SnSrS3 (Pnma) by r2SCAN+rVV10 => V/N 22.6 Å3/atom
Zn2Au5Ag5(311) (C2/m) by RPBE (remark: on (311), next to Ag, Au and Zn) => final-state energy EFS for O2 dissociation (adjacent fragments, RPBE) -1.84 eV
monoclinic zirconium oxide (P2_1/c) by r²SCAN => self-trapped hole level depth 1.26 eV, self-trapping energy for holes 0.384 eV
TiPb3O5 (P2_1) by r²SCAN => K0 25 GPa
Cu3NbSe4 (I-42m) by HSE06 => theoretical Eg^dir 1.17 eV, bandgap calculated with spin–orbit coupling (SOC) 0.88 eV [observed: Cu3NbSe4 (P-43m): smallest direct gap = 2.45 eV (powder, optical absorption), band gap = 2.13 eV (optical)]
CrTa2B2 (P4/mbm) by r²SCAN => theoretical density 12.83 g/cm^3, signed distance to the hull of all other phases (positive above) -23 meV atom⁻¹, cohesive energy 7.05 eV atom⁻¹, D(EF) 0.27 per eV per atom
chalcopyrite ZGP (I-42d) by r2SCAN+rVV10 => relative area of the {001} form in the equilibrium morphology 1.5 %
PdCd7Hg8O16 (C2/m) by PBEsol => formation enthalpy -0.67 eV atom⁻¹
SrTe3O8 (P42/m), (110) surface by r2SCAN+rVV10 => electron affinity (semilocal DFT) 1.86 eV, ionization potential (semilocal DFT) 5.05 eV
ZrBaTeO6 (P-31c) by DD-RSH-CAM with spin-orbit coupling => theoretical energy gap 6.63 eV
orthorhombic barium metasilicate by HSE06 => smallest HSE06 direct gap between the first and second conduction bands near the band edge (up to 5 eV) 1.05 eV
Ga3Zr2(100) (Fdd2) by r2SCAN+rVV10 => work function φ 3.92 eV